[EAM (force field)] L12 FeNi3 [Pm-3m]: V/N = 11.1 Å^3/atom; vs observed: volume = 11.14 Å³/atom (diffraction)
[MACE-MPA-0 (machine-learned potential)] B2PN [No. 8]: V/N = 9.0 Å^3/atom
[MACE-MPA-0 (machine-learned potential)] AlGa2BNP3 [No. 6]: V/N = 15.9 Å^3/atom
[GGA-PBE] orthorhombic iridium monosilicide: V/N = 14.4 Å^3/atom; vs observed: volume = 13.99 Å³/atom (diffraction)